Q: What does HSE06 give for ordered LaAl₀.₇₅Ga₀.₂₅ (C2/m, monoclinic)?
A: The bulk elastic modulus is 55 GPa.

Q: What does mBEEF give for WAg2Ni2 (C2/m)?
A: The theoretical E_g is 0.00 eV.

Task: estimate the PBEsol result for CdYCu4 (F-43m).
Answer: bulk elastic modulus 117 GPa

Q: What does TASK give for beta-Ge₃N₄ (P6₃/m, hexagonal) ((11-20)-plane biaxial strain: +3%)?
A: The theoretical E_g (direct) is 3.124 eV.

Task: estimate the PBEsol result for RuIr₂Co (Pmmm, orthorhombic) (moments aligned ↑↑↓).
Answer: mean nearest-neighbour (NN) spacing 2.601 angstrom

Task: estimate the PET-OMat-S+D3(BJ) (machine-learned potential) result for Rb₂SeCl₄Br₂ (I4/mmm, tetragonal).
Answer: lowest Γ-point phonon frequency excluding acoustic modes (imaginary reported as negative) 20.91 cm⁻¹

Q: What does r²SCAN+rVV10 give for Ba2Sr4N3H3 (C2/m) (+0.5% biaxial strain in the (010) plane)?
A: The strain energy per atom is 0.258 meV/atom and the half-trace of the in-plane stress tensor (compression negative) is 0.405 GPa.

Q: What does HSE06 give for Si7C (Pm) (at 5 GPa)?
A: The average DOS within approximately ±0.2 eV of the Fermi level is 0.027 states/eV per atom.

Q: What does PET-MAD-S 1.6 (machine-learned potential) give for Y₂SbTe (Fd-3m, cubic)?
A: The heat of formation is -1.52 eV per atom.

Q: What does PBEsol give for Mn₆Si (R-3m, rhombohedral)?
A: The theoretical E_g is 0.00 eV.

Task: estimate the BEEF-vdW result for SnSi7C2Ge6 (R3m) (+0.8% biaxial strain in the (0001) plane).
Answer: mean atomic volume 20.2 Å^3/atom

Q: What does r²SCAN give for NiAgSn6 (P3)?
A: The theoretical E_g is 0.00 eV.

Task: estimate the r²SCAN result for SrAu₂GeTe₄ (I222, orthorhombic) (remark: doubtful: it relaxed to a cell whose proportions differ from the given one's by over 8%).
Answer: photon energy at which the absorption coefficient reaches 10 μm⁻¹ 1.812 eV, reflectance R at λ = 589 nm 36.81 %, refractive index at 589 nm 3.874, Im(ñ) at 589 nm 0.876, refractive index at 193 nm 1.300 and Im(ñ) at 193 nm 2.014

Task: estimate the r²SCAN result for Pd₂Al₃ (P6₃/mmc, hexagonal).
Answer: mass per unit volume 5.750 g/cc, mean nearest-neighbour (NN) spacing 2.513 angstrom, cell length a 3.885 angstrom, unit-cell parameter c 12.98 angstrom and mean distance between the Al site and its first-shell neighbors 2.786 angstrom
Measurements on Pd2Al3 (P-3m1) find a density of 6.132 g/cm³ (X-ray).

Task: estimate the PET-MAD-S 1.6 (machine-learned potential) result for La₂GaAl₂Sn (P-6m2, hexagonal).
Answer: bulk elastic modulus 69 GPa

Q: What does PET-OMat-S (machine-learned potential) give for Pt₇Si (Fm-3m, cubic)?
A: The mean atomic volume is 15.3 Å^3/atom.

Q: What does HSE06 give for a sheet of AgF (+2% biaxial strain in its plane)?
A: The theoretical E_g is 1.86 eV.

Task: estimate the PBEsol result for CuAu-ordered In₀.₅Ga₀.₅P (P-4m2, tetragonal) (with the lattice vectors of InAlP₂).
Answer: conduction-band effective mass 0.08 m_e
When In0.5Ga0.5P (alloy, F-43m) is measured, the electron mass is 0.092 m_e (film, optically detected cyclotron resonance).

Task: estimate the AM05 result for Mo₂NbGe₂ (P4/mbm, tetragonal) (remark: doubtful).
Answer: average DOS within approximately ±0.2 eV of the Fermi level 0.867 states/eV per atom

Q: What does vdW-DF3-opt1 give for Pd₅Zn (P4/mmm, tetragonal)?
A: The average DOS within approximately ±0.2 eV of the Fermi level is 1.439 states/eV per atom.

Task: estimate the HSE06+D3 result for CS₂ (Cmce, orthorhombic) ((010)-plane biaxial strain: +4.5%).
Answer: theoretical E_g (direct) 4.430 eV, strain energy per atom 1.221 meV/atom and half-trace of the in-plane stress tensor (compression negative) 0.180 GPa

Task: estimate the PET-MAD-S 1.6 (machine-learned potential) result for Cd₂LaRh (Cmcm, orthorhombic).
Answer: lowest Γ-point phonon frequency excluding acoustic modes (imaginary reported as negative) 61.54 cm⁻¹

Task: estimate the HSE06 result for Ba₆Mn₂N₆O (R-3, rhombohedral).
Answer: theoretical E_g 0.00 eV

Q: What does rVV10 give for CdSnO₂ (Pmm2, orthorhombic) (external pressure of 8 GPa)?
A: The conduction-band effective mass is 0.29 m_e.